Simulation summary

Co$_4$Ir$_3$Ti (#139) (pressure: 9 GPa) was studied in mBEEF (remark: doubtful: it relaxed to a cell whose proportions differ from the given one's by over 8%), where its volume equals 12.3 Å³ per atom.
L10 CoPt (P4/mmm) (-0.75% biaxial strain in the (001) plane) was studied in DFT (PBEsol), where its volume equals 12.8 Å³ per atom. When unstrained CoPt (P4/mmm) is measured, the volume is 13.34 Å³/atom (diffraction).
CrWB8 (Pmn21) (at 4 GPa) was studied in PET-OMat-S (machine-learned potential), where its volume equals 7.9 Å³ per atom.
CrGa (#221) was studied in r2SCAN meta-GGA, where its volume equals 14.7 Å³ per atom. In the lab, CrGa (R-3m) shows a volume of 13.78 Å³/atom (diffraction).
Fe$_3$Ni$_7$ (#12) ((001)-plane biaxial strain: +3%) was studied in MEAM (force field), where its volume equals 11.7 Å³ per atom.
Within DFT (PBEsol), Cd$_6$S$_3$Se$_2$Te (#160) is found to have a volume of 27.5 Å³ per atom.
Within DFT (PBEsol), LaP$_4$ScY$_2$ (#65) is found to have a volume of 22.1 Å³ per atom.
C10H10Au2Cl2N2O2 (P-1) was studied in r²SCAN+D3(BJ), where its volume equals 12.5 Å³ per atom. As measured, it has a volume of 12.81 Å³/atom (150 K, diffraction).
Hf3ZrO8 (P-4m2) (-3% biaxial strain in the (110) plane) was studied in MACE-MPA-0 (machine-learned potential), where its volume equals 10.8 Å³ per atom.
BaO$_6$SrTiZr (#216) (+1.5% strain applied along the [001] axis) was studied in rigid-ion Morse (force field), where its volume equals 13.5 Å³ per atom.
Within HSE06+D3, TeAsBr (P21/m) is found to have a volume of 29.7 Å³ per atom.
Within DFT (PBEsol), CuSn2Sb3 (Cc) (at 4 GPa) is found to have a volume of 29.1 Å³ per atom.
NaMg2AlSeS3 (Cm) was studied in DFT (PBEsol), where its volume equals 23.3 Å³ per atom.
Within SevenNet-0 (machine-learned potential), CMoNTi (#160) is found to have a volume of 10.0 Å³ per atom.
Within PET-OMat-S+D3(BJ) (machine-learned potential), ordered GaTe$_{0.25}$Se$_{0.75}$ (#8) (+1.6% strain applied along the [010] axis) is found to have a volume of 26.2 Å³ per atom.
Within vdW-DF-cx, 1T-platinum disulphide (remark: doubtful: it relaxed to a cell whose proportions differ from the given one's by over 8%) is found to have a volume of 17.3 Å³ per atom. Measurements on it find a volume of 18.26 Å³/atom (diffraction).